First-principles data

Al2CTe(11-20) slab (space group R3m), 9.1 Å film
functional: GGA-PBE
EA: 3.94 eV

ZnSe, film, in (11-20) orientation,, about 8 Å thick, with Te for the outermost Se
functional: HSE
EA: 3.07 eV

Al3NPAs (space group P3m1), (11-20) surface, 3.7 Å film
functional: r²SCAN
EA: 3.67 eV

theta-Al2O3(100) slab, 22.9 Å film
functional: GGA-PBEsol
EA: 2.58 eV
experimental value: Al2O3 (phase not stated): electron affinity 1.92 eV

rock-salt SrS(110) slab (space group Fm-3m), 10.7 Å film
functional: GGA-PBE
EA: 2.07 eV

AlIn2Sb2As(11-20) slab (space group P3m1), 4.4 Å film
functional: HSE03
EA: 3.50 eV

Sc2YN3(010) slab (space group C2/m), 14.8 Å film
functional: GGA-PBE
EA: 2.69 eV

zinc-blende ZnS(110) slab, 7.6 Å film
functional: PBE+D3(BJ)
EA: 3.57 eV
experimental value: electron affinity 3.8 eV ((110) face, photoemission ionisation energy minus band gap)

ordered GaTe0.125Se0.375S0.5, isolated sheet
functional: DFT-LDA
remark: doubtful
EA: 4.28 eV

AlGaInAs3(010) slab (space group Imm2), 4.2 Å film
functional: GGA-PBEsol
EA: 3.95 eV

CrSBr (space group Pmmn), isolated sheet, 2 layers
functional: DFT-LDA
EA: 5.51 eV

ordered Mg0.5Zn0.5Se(11-20) slab (space group R3m), 6.1 Å film
functional: RPBE
EA: 3.31 eV

BiTlCl4(010) slab (space group Cmmm), 15.2 Å film
functional: DFT-LDA
EA: 4.89 eV

rutile SnO2(100) slab, 7.2 Å film
functional: GGA-PBEsol
EA: 6.39 eV
experimental value: SnO2 (P42/mnm): electron affinity 4.9 eV

BiSbTe3 (space group C2/m), isolated sheet, 1 layer
functional: DFT-LDA
EA: 4.31 eV

CuPt-type In0.5Al0.5P(11-20) slab, 6.0 Å film
functional: AM05
EA: 4.71 eV